Formula  Symmetry  System  Functional  Remark  Maximum zone-center phonon frequency (no LO-TO splitting) [1/cm]  experiment
SnTe  -  freestanding sheet  PET-OMat-S (machine-learned potential)  without LO-TO splitting  150  -
InGaO$_{3}$  R3c  -  GGA-PBEsol  without LO-TO splitting  626  -
MnBi  P6$_{3}$/mmc  -  GGA-PBEsol  without LO-TO splitting  216  -
SnZn$_{2}$SeTe$_{2}$  P$\bar{3}$m1  -  PET-OMat-S (machine-learned potential)  without LO-TO splitting  147  -
SrCaHf2O6  I-42m  -  LDA  without LO-TO splitting  844  -
alpha-PbO$_{2}$  -  +2% biaxial strain in the (100) plane  GGA-PBEsol  without LO-TO splitting  588  unstrained PbO2 (P42/mnm): highest zone-centre phonon = 653 cm⁻¹ (Raman)
PbHgS$_{2}$  R$\bar{3}$m  -  LDA  without LO-TO splitting  251  -
HfMoO5  C2/m  -2.4% uniaxial strain along [100]  PET-OMat-S (machine-learned potential)  without LO-TO splitting  917  -